Computed values

compound & symmetry & case & theory & remark & result & expt. \\
\hline
Cu$_5$Ag$_3$O$_4$ & P2/m & - & HSE & - & calculated largest gap near E$_F$ 1.651 eV; calculated electronic gap between occupied and empty levels 1.651 eV & - \\
GaIn$_2$N$_3$ & P3m1 & neutral nitrogen vacancy (site 1 of 6), 36-atom cell & GGA-PBE & - & calculated largest gap near E$_F$ 0.576 eV; calculated electronic gap between occupied and empty levels 0.000 eV & - \\
SnCdO$_3$ & C2/m & neutral tin-on-cadmium antisite defect, 30-atom cell & GGA-PBEsol & - & calculated largest gap near E$_F$ 0.521 eV; calculated electronic gap between occupied and empty levels 0.521 eV & undoped SnCdO3 (Pnma): optical gap 3.0 eV (at an unstated temperature) \\
Cd$_6$SSe$_5$ & P3m1 & neutral cadmium vacancy (site 2 of 6), 36-atom cell & PBE+D3 & doubtful: the moment doesn't fit the electron count, so bands are partly filled on this k-mesh & calculated largest gap near E$_F$ 0.711 eV; calculated electronic gap between occupied and empty levels 0.000 eV & - \\
Al$_5$BN$_6$ & R3 & silicon replacing boron, 1 in 4 & r²SCAN & - & calculated largest gap near E$_F$ 4.969 eV; calculated electronic gap between occupied and empty levels 0.000 eV & - \\
GaBP2 & R3m & under +1.6% of biaxial strain in the (0001) plane ({111} on the underlying cubic axes) & PBE+D3(BJ) & - & calculated largest gap near E$_F$ 0.680 eV; calculated electronic gap between occupied and empty levels 0.680 eV & - \\
ZrBaO$_3$ & R-3m & under -2% of biaxial strain in the (111) plane & GGA-PBE & - & calculated largest gap near E$_F$ 3.096 eV; calculated electronic gap between occupied and empty levels 3.096 eV & unstrained ZrBaO3 (cubic perovskite, Pm-3m): band gap 5.3 eV \\
CaMgO$_2$ & R-3m & indium replacing calcium, 1 in 7 & HSE & doubtful: the moment doesn't fit the electron count, so bands are partly filled on this k-mesh & calculated largest gap near E$_F$ 3.272 eV; calculated electronic gap between occupied and empty levels 0.000 eV; net μ$_{spin}$ per cell 0.751 μ_B; maximum site-projected spin moment 0.287 μ_B & - \\
rock-salt AlN & - & carbon replacing nitrogen, 1 in 16 & PW91 & - & calculated largest gap near E$_F$ 4.153 eV; calculated electronic gap between occupied and empty levels 0.000 eV & undoped AlN (phase not stated): band gap 6.2 eV (extrapolated to 0 K, Varshni fit) \\
alpha-quartz SiO$_2$ & - & germanium replacing silicon, 1 in 9 & HSE06@PBE & - & calculated largest gap near E$_F$ 7.037 eV; calculated electronic gap between occupied and empty levels 7.037 eV & undoped SiO2 (quartz, P3121): band gap 9.0 eV (approximate) \\
GeSi$_2$N$_4$ & Pm & oxygen replacing nitrogen (site 6 of 8), 1 in 16 & GGA-PBE & - & calculated largest gap near E$_F$ 1.899 eV; calculated electronic gap between occupied and empty levels 0.000 eV & - \\
GeSiO4 & Cmmm & neutral Si-on-Ge antisite, 24-atom cell & mBJ & - & calculated largest gap near E$_F$ 4.423 eV; calculated electronic gap between occupied and empty levels 4.423 eV & - \\
ZnHgSiS$_4$ & I-4 & - & HSEsol & - & calculated largest gap near E$_F$ 2.693 eV; calculated electronic gap between occupied and empty levels 2.693 eV & - \\
ordered Mg$_{0.5}$Hg$_{0.5}$Se & R3m & tellurium replacing selenium (next to 1 Hg and 3 Mg), 1 in 14 & r²SCAN & - & calculated largest gap near E$_F$ 0.613 eV; calculated electronic gap between occupied and empty levels 0.613 eV & - \\
Ge2Sc2Te5 & P-3m1 & - & HSE & - & calculated largest gap near E$_F$ 1.029 eV; calculated electronic gap between occupied and empty levels 1.029 eV & - \\
ZrO$_2$ & C2/m & yttrium replacing zirconium (site 2 of 2), 8.33% Y & GGA-PBE & - & calculated largest gap near E$_F$ 4.002 eV; calculated electronic gap between occupied and empty levels 0.372 eV & undoped ZrO2 (phase not stated): band gap 5.8 eV (indirect) \\
anatase HfO$_2$ & - & - & HSE06@PBE & - & calculated largest gap near E$_F$ 6.296 eV; calculated electronic gap between occupied and empty levels 6.296 eV & HfO2 (phase not stated): band gap 5.65 eV (indirect) \\
ZnLiSb & F-43m & tin replacing antimony, 1 in 8 & GGA-PBEsol & - & calculated largest gap near E$_F$ 0.536 eV; calculated electronic gap between occupied and empty levels 0.000 eV & - \\
beta-CsCl & - & potassium replacing cesium, 1 in 16 & r2SCAN+rVV10 & - & calculated largest gap near E$_F$ 5.309 eV; calculated electronic gap between occupied and empty levels 5.309 eV & undoped CsCl (CsCl type, Pm-3m): band gap 8.3 eV (mostly low-temperature values) \\
AlMnO$_3$ & P-1 & neutral oxygen vacancy (site 3 of 3), 30-atom cell & HSE & - & calculated largest gap near E$_F$ 2.211 eV; calculated electronic gap between occupied and empty levels 2.211 eV; net μ$_{spin}$ per cell 0.000 μ_B; maximum site-projected spin moment 3.785 μ_B & - \\
GaTe & - & germanium replacing gallium in a sheet, 1 in 18 & GGA-PBEsol & - & calculated largest gap near E$_F$ 1.151 eV; calculated electronic gap between occupied and empty levels 0.000 eV & - \\
Mo4S3Se4Te & Pm & neutral Mo vacancy (next to 3 S, 2 Se and 1 Te), 24-atom cell & HSE06@PBE & - & calculated largest gap near E$_F$ 0.666 eV; calculated electronic gap between occupied and empty levels 0.666 eV & - \\
willemite-II Si$_3$N$_4$ & - & - & PBEsol0 & - & calculated largest gap near E$_F$ 6.193 eV; calculated electronic gap between occupied and empty levels 6.193 eV & Si3N4 (amorphous): band gap 5.0 eV (stoichiometric) \\
ordered Ge$_{1.5}$Sn$_{1.5}$N$_4$ & P-6 & - & GGA-PBEsol & - & calculated largest gap near E$_F$ 0.509 eV; calculated electronic gap between occupied and empty levels 0.509 eV & - \\
CaC2-type SrC$_2$ & - & barium replacing strontium, 1 in 8 & rVV10 & - & calculated largest gap near E$_F$ 1.601 eV; calculated electronic gap between occupied and empty levels 1.601 eV & - \\
zinc-blende SnC & F-43m & neutral H interstitial, 32-atom cell & GGA-PBEsol & - & calculated largest gap near E$_F$ 0.796 eV; calculated electronic gap between occupied and empty levels 0.000 eV & - \\
ordered AlP$_{0.8}$As$_{0.2}$ & R3m & - & HSE & - & calculated largest gap near E$_F$ 2.015 eV; calculated electronic gap between occupied and empty levels 2.015 eV & - \\
Al$_2$GaP$_2$As & Imm2 & neutral aluminum-on-gallium antisite defect, 30-atom cell & SCAN & - & calculated largest gap near E$_F$ 1.729 eV; calculated electronic gap between occupied and empty levels 1.729 eV & - \\
ZnCdMgO$_3$ & P2$_1$/m & copper replacing cadmium, 1 in 4 & GGA-PBEsol & - & calculated largest gap near E$_F$ 0.494 eV; calculated electronic gap between occupied and empty levels 0.494 eV & - \\
Cu$_2$BaSe$_2$ & I4/mmm & - & SCAN & - & calculated largest gap near E$_F$ 0.568 eV; calculated electronic gap between occupied and empty levels 0.568 eV & Cu2BaSe2 (Pnma): band gap 1.63 eV (diffuse reflectance) \\
SbBr$_3$ & R-3 & tin replacing antimony, 1 in 8 & HSE06@PBE & - & calculated largest gap near E$_F$ 1.825 eV; calculated electronic gap between occupied and empty levels 0.851 eV; net μ$_{spin}$ per cell 1 μ_B; maximum site-projected spin moment 0.213 μ_B & - \\
ordered InSe$_{0.5}$S$_{0.5}$ & Cm & neutral indium vacancy (site 1 of 6), 36-atom cell & PBE+D3 & - & calculated largest gap near E$_F$ 0.736 eV; calculated electronic gap between occupied and empty levels 0.000 eV & - \\